Relaxed structures from a DFT study of Cl on N's site in BN (F-43m); neutral

They can include metastable forms, forms that only their symmetry keeps from distorting, and reference structures, such as a clean host or a free molecule. Many lattices were held, and may come from another functional.

A supercell with the defect (32 B, 1 Cl and 31 N atoms), relaxed in r2SCAN:
64
Lattice="0 7.2267 0 -7.2267 0 0 0 0 7.2267" pbc="T T T"
Cl -6.31 0.917 0.89
N -2.719 0.906 0.9
N -4.482 2.748 0.927
N -0.935 2.731 0.922
N -6.328 4.514 0.896
N -2.699 4.527 0.91
N -4.504 6.304 0.917
N -0.932 6.304 0.89
B -1.83 0.003 1.803
B -3.614 1.816 1.805
B -5.417 3.622 1.806
B -1.832 3.639 1.813
B -3.601 5.399 1.812
B -0.007 5.406 1.804
B -0.149 1.953 1.956
B -5.293 7.078 1.954
N -4.504 0.889 2.729
N -0.932 0.917 2.729
N -6.338 2.734 2.731
N -2.716 2.715 2.708
N -4.523 4.517 2.711
N -0.923 4.525 2.698
N -6.326 6.311 2.721
N -2.714 6.325 2.708
B -0.007 0.002 3.627
B -5.421 1.817 3.625
B -1.831 1.819 3.631
B -3.624 3.616 3.604
B -7.222 3.663 3.647
B -1.813 5.423 3.61
B -3.601 7.22 3.634
B -5.448 5.382 3.651
N -6.328 0.91 4.519
N -2.699 0.896 4.506
N -4.48 2.686 4.463
N -0.916 2.717 4.511
N -2.717 4.52 4.513
N -6.384 4.571 4.462
N -4.523 6.321 4.516
N -0.923 6.335 4.508
B -5.417 0 5.411
B -3.6 1.815 5.405
B -0.016 1.822 5.413
B -1.8 3.616 5.417
B -7.222 5.386 5.37
B -3.624 5.429 5.417
B -1.832 7.22 5.394
B -5.138 3.351 5.682
N -4.482 0.879 6.285
N -0.935 0.884 6.301
N -6.418 2.714 6.319
N -2.668 2.714 6.319
N -0.916 4.522 6.316
N -4.48 4.57 6.347
N -6.338 6.302 6.298
N -2.716 6.324 6.318
B -5.048 2.206 6.827
B -0.149 7.077 7.08
B -3.614 0.001 7.217
B -1.817 1.81 7.223
B -3.6 3.628 7.217
B -0.016 3.62 7.211
B -5.421 5.408 7.216
B -1.831 5.402 7.214

A supercell with the defect (108 B, 1 Cl and 107 N atoms), relaxed in r2SCAN:
216
Lattice="0 10.84 0 -10.84 0 0 0 0 10.84" pbc="T T T"
B -1.832 1.803 0.003
B -3.614 3.618 -0.001
B -5.408 5.428 0.001
B -9.035 9.009 0
Cl -9.919 0.909 0.897
N -6.319 0.904 0.902
N -2.717 0.898 0.908
N -8.084 2.749 0.928
N -4.509 2.711 0.909
N -0.941 2.729 0.927
N -9.934 4.515 0.897
N -6.287 4.535 0.917
N -2.718 4.526 0.906
N -8.125 6.327 0.908
N -4.511 6.328 0.905
N -0.904 6.321 0.901
N -9.938 8.122 0.904
N -6.313 8.122 0.907
N -2.719 8.12 0.902
N -8.109 9.907 0.921
N -4.517 9.933 0.904
N -0.933 9.904 0.896
B -7.212 1.815 1.803
B -3.621 1.811 1.813
B -9.023 3.628 1.798
B -5.41 3.622 1.811
B -1.838 3.64 1.819
B -10.838 5.42 1.802
B -7.214 5.422 1.806
B -3.617 5.426 1.808
B -9.027 7.216 1.81
B -5.413 7.221 1.809
B -1.809 7.219 1.804
B -7.199 9.002 1.818
B -3.618 9.028 1.806
B -0.001 9.005 1.807
B -5.417 10.839 1.807
B -1.831 10.838 1.808
B -0.153 1.948 1.959
B -8.897 10.684 1.962
N -8.109 0.885 2.739
N -4.517 0.902 2.713
N -0.933 0.909 2.742
N -9.951 2.731 2.737
N -6.318 2.709 2.715
N -2.722 2.715 2.722
N -8.129 4.52 2.713
N -4.513 4.52 2.717
N -0.91 4.526 2.716
N -9.937 6.322 2.71
N -6.319 6.324 2.715
N -2.712 6.326 2.71
N -8.124 8.119 2.719
N -4.514 8.129 2.712
N -0.905 8.128 2.708
N -9.929 9.902 2.744
N -6.314 9.929 2.717
N -2.712 9.935 2.711
B -3.618 0 3.618
B -0.001 -0.001 3.641
B -9.035 1.805 3.637
B -5.417 1.809 3.617
B -1.838 1.817 3.648
B -7.225 3.615 3.614
B -3.621 3.621 3.621
B -0.01 3.643 3.644
B -9.031 5.422 3.617
B -5.42 5.42 3.617
B -1.813 5.428 3.617
B -7.221 7.217 3.621
B -3.614 7.226 3.614
B -0.001 7.221 3.615
B -9.025 8.999 3.647
B -5.414 9.027 3.619
B -1.809 9.031 3.615
B -7.199 10.828 3.644
N -9.938 0.902 4.524
N -6.313 0.899 4.524
N -2.719 0.904 4.526
N -8.13 2.708 4.516
N -4.517 2.711 4.518
N -0.912 2.717 4.527
N -9.939 4.526 4.523
N -6.323 4.517 4.516
N -2.717 4.522 4.515
N -8.129 6.323 4.517
N -4.518 6.325 4.517
N -0.909 6.329 4.512
N -9.938 8.123 4.522
N -6.32 8.127 4.519
N -2.711 8.132 4.514
N -8.123 9.927 4.527
N -4.514 9.934 4.517
N -0.905 9.937 4.518
B -1.809 0.002 5.427
B -7.221 1.807 5.424
B -3.617 1.81 5.425
B -0.001 1.819 5.435
B -9.034 3.619 5.431
B -5.419 3.614 5.419
B -1.814 3.627 5.426
B -7.232 5.418 5.425
B -3.617 5.423 5.42
B -0.006 5.43 5.425
B -9.037 7.221 5.425
B -5.421 7.223 5.423
B -1.811 7.228 5.418
B -7.221 9.025 5.429
B -3.614 9.032 5.42
B -0.001 9.031 5.425
B -9.026 10.836 5.43
B -5.413 10.837 5.425
N -8.125 0.898 6.319
N -4.511 0.901 6.317
N -0.904 0.905 6.325
N -9.936 2.716 6.323
N -6.312 2.71 6.313
N -2.713 2.713 6.321
N -8.132 4.52 6.318
N -4.516 4.519 6.321
N -0.923 4.525 6.306
N -9.942 6.341 6.305
N -6.324 6.323 6.323
N -2.716 6.328 6.318
N -8.129 8.128 6.323
N -4.518 8.129 6.321
N -0.909 8.134 6.317
N -9.937 9.936 6.324
N -6.319 9.931 6.322
N -2.712 9.936 6.32
B -10.838 0.004 7.226
B -7.214 0 7.224
B -9.022 1.823 7.219
B -5.408 1.805 7.218
B -1.807 1.817 7.224
B -7.226 3.618 7.212
B -3.611 3.617 7.224
B -10.825 3.653 7.24
B -9.066 5.408 7.238
B -5.422 5.42 7.226
B -1.809 5.426 7.22
B -7.232 7.221 7.228
B -3.617 7.226 7.223
B -0.006 7.221 7.216
B -9.031 9.029 7.224
B -5.42 9.029 7.226
B -1.813 9.029 7.218
B -3.617 10.838 7.22
N -9.934 0.909 8.131
N -6.287 0.889 8.111
N -2.718 0.9 8.12
N -8.079 2.686 8.073
N -4.506 2.711 8.122
N -0.914 2.713 8.124
N -6.318 4.52 8.126
N -2.711 4.52 8.126
N -9.996 4.584 8.062
N -8.132 6.328 8.126
N -4.516 6.325 8.127
N -0.923 6.34 8.121
N -9.939 8.123 8.12
N -6.323 8.13 8.129
N -2.717 8.131 8.124
N -8.129 9.933 8.126
N -4.513 9.929 8.126
N -0.91 9.93 8.12
B -9.023 0.008 9.018
B -7.191 1.815 9.007
B -3.614 1.807 9.028
B -0.009 1.823 9.021
B -5.402 3.618 9.028
B -1.803 3.618 9.028
B -10.825 5.406 8.993
B -7.226 5.434 9.028
B -3.611 5.422 9.029
B -9.034 7.215 9.027
B -5.419 7.227 9.032
B -1.814 7.22 9.019
B -7.225 9.032 9.031
B -3.621 9.025 9.025
B -0.009 9.002 9.003
B -5.41 10.835 9.024
B -1.838 10.827 9.006
B -8.737 3.354 9.292
N -8.084 0.877 9.897
N -4.509 0.897 9.935
N -0.941 0.879 9.917
N -10.027 2.711 9.935
N -6.266 2.716 9.93
N -2.711 2.707 9.939
N -4.506 4.524 9.935
N -0.914 4.522 9.933
N -9.936 6.323 9.93
N -6.312 6.333 9.935
N -2.713 6.325 9.933
N -8.13 8.13 9.938
N -4.516 8.128 9.935
N -0.912 8.119 9.929
N -9.951 9.909 9.915
N -6.318 9.931 9.937
N -2.722 9.924 9.931
N -8.079 4.573 9.96
B -8.649 2.21 10.436
B -0.153 10.687 10.698
B -7.212 0.003 10.831
B -5.402 1.814 10.832
B -7.191 3.639 10.831
B -0.009 3.625 10.823
B -9.022 5.427 10.823
B -1.807 5.422 10.829
B -7.221 7.222 10.839
B -3.617 7.221 10.836
B -0.001 7.211 10.827
B -5.417 9.029 10.837
B -1.838 8.998 10.829
B -3.621 10.833 10.835

A supercell with the defect (32 B, 1 Cl and 31 N atoms), relaxed in HSE06 with r2SCAN's correction to the forces for the k-mesh:
64
Lattice="0 7.1949 0 -7.1949 0 0 0 0 7.1949" pbc="T T T"
Cl -6.276 0.909 0.887
N -2.701 0.898 0.898
N -4.457 2.732 0.925
N -0.925 2.716 0.919
N -6.295 4.491 0.894
N -2.681 4.503 0.908
N -4.478 6.272 0.913
N -0.922 6.272 0.889
B -1.813 0.001 1.795
B -3.59 1.806 1.797
B -5.386 3.605 1.798
B -1.816 3.62 1.805
B -3.578 5.374 1.804
B 0.001 5.38 1.796
B -0.139 1.941 1.945
B -5.263 7.047 1.944
N -4.478 0.883 2.719
N -0.922 0.907 2.719
N -6.303 2.719 2.721
N -2.698 2.699 2.698
N -4.497 4.494 2.701
N -0.912 4.5 2.689
N -6.293 6.279 2.712
N -2.696 6.293 2.698
B 0.001 0 3.611
B -5.389 1.807 3.608
B -1.814 1.809 3.615
B -7.184 3.643 3.63
B -3.599 3.598 3.587
B -5.415 5.358 3.633
B -1.797 5.396 3.595
B -3.578 7.187 3.617
N -4.455 2.671 4.445
N -6.348 4.546 4.445
N -6.295 0.902 4.5
N -2.681 0.889 4.488
N -0.905 2.701 4.492
N -2.699 4.497 4.494
N -4.497 6.29 4.497
N -0.912 6.302 4.491
B -7.184 5.361 5.348
B -3.575 1.806 5.38
B -0.008 1.811 5.388
B -1.784 3.599 5.392
B -3.599 5.404 5.393
B -5.386 7.193 5.386
B -1.816 7.186 5.371
B -5.109 3.336 5.655
N -4.457 0.872 6.259
N -0.925 0.878 6.275
N -6.381 2.697 6.294
N -2.651 2.699 6.292
N -4.455 4.546 6.32
N -0.905 4.499 6.29
N -6.303 6.27 6.272
N -2.698 6.293 6.292
B -5.018 2.193 6.798
B -0.139 7.046 7.05
B -1.801 1.8 7.191
B -3.575 3.611 7.185
B -0.008 3.603 7.18
B -5.389 5.383 7.184
B -1.814 5.376 7.182
B -3.59 7.194 7.186

A supercell with the defect (32 B, 1 Cl and 31 N atoms), relaxed in PBEsol with r2SCAN's correction to the forces for the k-mesh:
64
Lattice="0 7.2134 0 -7.2134 0 0 0 0 7.2134" pbc="T T T"
Cl -6.287 0.916 0.885
N -2.708 0.9 0.901
N -4.471 2.739 0.925
N -0.927 2.722 0.921
N -6.311 4.502 0.898
N -2.688 4.514 0.91
N -4.489 6.288 0.915
N -0.924 6.288 0.894
B -1.817 0 1.801
B -3.6 1.811 1.802
B -5.399 3.614 1.803
B -1.819 3.629 1.811
B -7.212 5.394 1.802
B -3.586 5.388 1.809
B -0.14 1.945 1.951
B -5.275 7.063 1.951
N -4.489 0.885 2.726
N -0.924 0.907 2.726
N -6.319 2.725 2.728
N -2.705 2.705 2.705
N -4.508 4.505 2.708
N -0.912 4.511 2.699
N -6.309 6.292 2.722
N -2.702 6.308 2.706
B -5.402 1.811 3.614
B -1.818 1.813 3.623
B -7.201 3.648 3.639
B -3.607 3.607 3.595
B -5.424 5.372 3.643
B -1.801 5.409 3.605
B -7.212 7.212 3.62
B -3.586 7.205 3.626
N -6.311 0.903 4.512
N -2.688 0.891 4.5
N -4.469 2.679 4.455
N -0.906 2.707 4.505
N -6.353 4.547 4.467
N -2.705 4.508 4.507
N -4.507 6.306 4.509
N -0.912 6.316 4.504
B -3.587 1.815 5.396
B -0.009 1.813 5.403
B -1.788 3.608 5.407
B -7.201 5.375 5.366
B -3.607 5.419 5.407
B -5.399 7.211 5.401
B -1.819 7.204 5.385
B -5.151 3.373 5.641
N -4.47 0.876 6.275
N -0.927 0.88 6.292
N -6.396 2.704 6.31
N -2.659 2.706 6.308
N -0.906 4.51 6.307
N -4.469 4.559 6.335
N -6.319 6.286 6.289
N -2.705 6.31 6.309
B -5.035 2.2 6.814
B -0.14 7.063 7.069
B -1.805 1.805 7.209
B -3.588 3.618 7.199
B -0.009 3.611 7.201
B -5.402 5.4 7.203
B -1.818 5.391 7.201
B -3.6 7.213 7.204
